Calculated properties

YInO3 (Pnma) / DFT (r2SCAN) / directionally averaged hole effective mass (harmonic mean): 1.190 m0 / highest phonon frequency at q = 0 for the cell used in the calculation: 630.3 cm-1
TiRhNiCu (Pmmm, No. 47), same cell size and shape as HfRhNiCu / DFT (PBEsol) / total magnetic moment per atom: 0.00 μB/atom
Sc6S2Se2Te5 (C2/m) / r²SCAN+D3(BJ) / mass density: 4.616 g/cm^3 / mean nearest-neighbour distance: 2.684 Å / lattice constant a: 20.56 Å / cell length b: 3.961 Å / unit-cell parameter c: 10.31 Å / conventional-cell β: 104.5 °
VMnGa (I4mm) / DFT-LDA / formation energy from the elements: -0.27 eV/atom
cubic VC / DFT (r2SCAN) / atomic volume: 8.9 Å3/atom [experimental value: volume 9.14 Å³/atom (diffraction)]
gamma-SrRh<sub>2</sub>As<sub>2</sub> / OFR2 / atomic volume: 19.5 Å3/atom
Sc<sub>2</sub>GeSb (R-3m, No. 166), same cell size and shape as Sc<sub>2</sub>SnSb / DFT (r2SCAN) / DOS within ~0.2 eV of E<sub>F</sub>: 0.546 states/eV per atom / mean carrier speed at the Fermi energy: 5.117 10⁵ m/s
CuAl<sub>3</sub> (P2<sub>1</sub>/m, No. 11), same cell size and shape as AgAl<sub>3</sub> / r²SCAN+SOC / DOS within ~0.2 eV of E<sub>F</sub>: 0.339 states/eV per atom
GeSe<sub>2</sub> (I-42d, No. 122), under biaxial strain of +3% in the (110) plane / PET-MAD-S 1.6 (machine-learned potential) / energy relative to the unstrained structure: 6.445 meV per atom / average in-plane stress (tensile positive): 1.194 GPa
ZrAuCu<sub>4</sub> (F-43m, No. 216), +1.6% equibiaxial strain in (111), other strain components zero / DFT (r2SCAN) / mean nearest-neighbour distance: 2.594 Å / shortest bond length from Cu to its first coordination sphere: 2.453 Å / distance from Cu to its farthest first-shell neighbor: 2.493 Å
HgGeF<sub>6</sub> (R-3, No. 148) / PET-MAD-S 1.6 (machine-learned potential) / atomic volume: 13.4 Å3/atom
Cd<sub>3</sub>SeTe<sub>2</sub> (P-4m2, No. 115) / DFT (PBEsol) / lowest zone-centre optic mode frequency (negative when imaginary): 26.47 cm-1 / lattice thermal conductivity (κ<sub>xx</sub> + κ<sub>yy</sub> + κ<sub>zz</sub>)/3 at 300 K: 4.006 W/(m·K) / lattice contribution to the thermal conductivity normal to the c axis at 300 K: 4.185 W/(m·K) / κ<sub>L</sub>,c(300 K): 3.649 W/(m·K) / mean phonon thermal conductivity κ<sub>ph</sub> at 300 K, excluding phonon-isotope scattering: 4.056 W/(m·K)
L12 CrNi<sub>3</sub> (Pm-3m, No. 221), uniaxial strain ε = -1% along [001] / WC / total magnetic moment per atom: 0.55 μB/atom
CoCu<sub>2</sub> (P-62m, No. 189) / hybrid DFT (HSE06) / formation energy from the elements: 0.15 eV/atom
Sr<sub>2</sub>HfS<sub>4</sub> (I4/mmm, No. 139) / DFT (r2SCAN) (remark: doubtful) / electron effective mass: 0.24 m0
Li3BrICl (Cc), -1.5% biaxial strain in the (100) plane / DFT (r2SCAN) (remark: without LO-TO splitting) / ω<sub>max</sub>(Γ): 375 cm-1